Task: estimate the DFT-PBEsol result for Ti2Ni (Fd-3m) (+2.4% uniaxial strain along [001]).
Answer: volume per atom 14.5 Å³ per atom
As measured, unstrained Ti2Ni (Fd-3m) has a volume of 15.11 Å³/atom (diffraction).

Task: estimate the MACE-MPA-0 (machine-learned potential) result for NbNiSi₂ (Pmmm, orthorhombic) (remark: doubtful: it relaxed to a cell whose proportions differ from the given one's by over 8%).
Answer: enthalpy of formation -0.38 eV/atom

Q: What does DFT-PBE give for Ni₁₄MgSr₃ (R3m, rhombohedral)?
A: The enthalpy of formation is -0.04 eV/atom.

Task: estimate the revPBE result for AlGa₂As₃ (Imm2, orthorhombic) (+3% strain applied along the [010] axis).
Answer: volume per atom 25.1 Å³ per atom

Task: estimate the DFT-PBEsol result for Ga3AlP3As (Cm).
Answer: unit cell dimension a 12.89 Å, unit cell dimension b 3.888 Å, cell parameter along the c axis 6.737 Å, crystallographic density D_x 4.034 g/cm³, average nearest-neighbor distance 2.365 Å and interaxial angle β in the conventional cell 100.0 deg

Q: What does DFT-PBE give for Nb3Zn (Pmm2) (remark: doubtful: it includes the strain energy of another functional's geometry)?
A: The enthalpy of formation is 0.14 eV/atom.

Task: estimate the DFT-PBE result for ordered Ge₀.₅Si₀.₅O₂ (Pc, monoclinic) (ε = +1.5% along [010], all other strain components zero).
Answer: average electron effective mass 0.63 m_0

Task: estimate the DFT-PBEsol result for MoCuKN₂ (P4̄m2, tetragonal).
Answer: crystallographic density D_x 4.659 g/cm³, average nearest-neighbor distance 2.187 Å, unit cell dimension a 3.616 Å, cell parameter along the c axis 6.177 Å and mean distance between the molybdenum site and the 4 closest atoms 2.028 Å

Q: What does DFT-PBEsol give for WMoSi4 (C2/m) (-3% biaxial strain in the (001) plane)?
A: The unit cell dimension a is 8.197 Å, the unit cell dimension b is 3.102 Å, the cell parameter along the c axis is 6.462 Å, the crystallographic density D_x is 8.514 g/cm³, the average nearest-neighbor distance is 2.538 Å and the minimum first-shell distance around Mo is 2.549 Å.

Q: What does PET-OMat-S (machine-learned potential) give for Mo₂ZrN₃ (P6₃22, hexagonal) (ε_biax = -1.2% in the (112̄0) plane)?
A: The volume per atom is 10.7 Å³ per atom.

Q: What does DFT-PBE give for ZrHfCN (R3m, rhombohedral)?
A: The unit cell dimension a is 3.269 Å, the cell parameter along the c axis is 16.04 Å, the crystallographic density D_x is 9.923 g/cm³ and the average nearest-neighbor distance is 2.300 Å.

Q: What does DFT (LDA) give for Ca2SrSnF8 (P4mm) (remark: doubtful: it includes the strain energy of another functional's geometry)?
A: The enthalpy of formation is -3.51 eV/atom.

Q: What does rev-vdW-DF2 give for Ti5NbN6 (P-3m1) (remark: doubtful: it includes the strain energy of another functional's geometry)?
A: The enthalpy of formation is -1.88 eV/atom.

Q: What does DFT-PBEsol give for zinc-blende gallium(III) nitride (at p = 4 GPa)?
A: The volume per atom is 11.1 Å³ per atom.
In the lab, GaN (P63mc) at ambient pressure shows a volume of 11.52 Å³/atom (diffraction).

Task: estimate the DFT-PBE result for ZrSiC₂ (Cm, monoclinic).
Answer: harmonic average of the effective mass of holes over crystal directions 1.626 m_0

Q: What does r²SCAN+rVV10 give for MoZrSe₃Te (P3m1, trigonal) (ε_biax = -0.8% in the (0001) plane)?
A: The volume per atom is 23.8 Å³ per atom.